Computed values

1. trigonal VNaTeO6 (P3, trigonal): DFT-PBEsol ΔHf -1.69 eV/atom
2. KTeO2F (Cm): DFT (r2SCAN) ΔHf -1.71 eV/atom
3. Ca2CdAs2 (Cmc21): DFT (r2SCAN) ΔHf -1.12 eV/atom
4. orthorhombic W2Li2O7 (Imm2, orthorhombic): DFT-PBE ΔHf -2.19 eV/atom
5. rhombohedral CrYCl6 (R3, rhombohedral): r²SCAN+rVV10 ΔHf -2.12 eV/atom
6. AcI3 (P63/m): DFT (r2SCAN) ΔHf -1.85 eV/atom
7. orthorhombic AlPdTi (Cmcm, orthorhombic): DFT-PBE ΔHf -0.60 eV/atom
8. hexagonal BiAuYb (P6_3mc, hexagonal): r²SCAN+rVV10 ΔHf -0.74 eV/atom
9. tetragonal Ir6HfScB2 (P4/mmm, tetragonal): DFT (r2SCAN) ΔHf -0.69 eV/atom
10. NaEuGdF6 (P3): DFT-PBE ΔHf -3.70 eV/atom
11. rhombohedral V3Ba2Rb2F12 (R-3m, rhombohedral): r²SCAN+U ΔHf -3.40 eV/atom
12. tetragonal Cr2HF7 (I4_1md, tetragonal): r²SCAN+U ΔHf -2.73 eV/atom
13. cubic TaAlBa2O6 (Fm-3m, cubic): DFT (r2SCAN) ΔHf -3.31 eV/atom
14. NaBiO2 (C2/c): DFT-PBE ΔHf -1.35 eV/atom
15. tetragonal Sn2Ni2Ac (I4/mmm, tetragonal): DFT (r2SCAN) ΔHf -0.51 eV/atom
16. YTeI (Pmmn): r²SCAN+rVV10 ΔHf -1.65 eV/atom
17. FeCo2Pt (P4/mmm): DFT (r2SCAN) ΔHf -0.16 eV/atom
18. GdCu2Ge2 (I4/mmm): r²SCAN+rVV10 ΔHf -0.56 eV/atom
19. tetragonal VBa2O4 (I4/mmm, tetragonal): r²SCAN+U ΔHf -2.94 eV/atom
20. monoclinic MnLi2O3: DFT-PBE ΔHf -2.00 eV/atom [measured: formation enthalpy = -1230 kJ/mol, or -2.13 eV/atom (powder, quoted experimental value)]
21. cubic MgBiCsF6 (F-43m, cubic): hybrid DFT (HSE06) ΔHf -2.90 eV/atom
22. orthorhombic Cu5LaGe3 (Cmcm, orthorhombic): DFT (r2SCAN) ΔHf -0.29 eV/atom
23. (PCl3)(PIBr2Cl2) (Cm): r²SCAN+D4 ΔHf -0.62 eV/atom
24. CsAsS2 (P21/c): DFT (r2SCAN) ΔHf -0.76 eV/atom
25. KTlPbO2 (C2/m): r²SCAN+rVV10 ΔHf -1.21 eV/atom
26. tetragonal SrLi2Si2 (I4/mmm, tetragonal): DFT-PBE ΔHf -0.32 eV/atom
27. trigonal Mo2CrRbO8 (P-3, trigonal): r²SCAN+rVV10 ΔHf -2.27 eV/atom
28. cubic ReCrLa2N6 (Fm-3m, cubic), ISPIN = 1: DFT (r2SCAN) ΔHf -0.84 eV/atom
29. Na2C2O4 (P21/c): hybrid DFT (HSE06) ΔHf -1.58 eV/atom [measured: formation enthalpy = -1323 kJ/mol (powder, 298.15 K, solution calorimetry)]
30. monoclinic LiH2PO4 (P2_1, monoclinic): DFT (r2SCAN) ΔHf -1.89 eV/atom [measured: LiH2PO4 (Pna21): formation enthalpy = -1586.6 kJ/mol (298 K)]
31. cubic MnTi (Pm-3m, cubic): DFT (r2SCAN) ΔHf -0.12 eV/atom
32. NaHfIrSn (F-43m): DFT (r2SCAN) ΔHf -0.48 eV/atom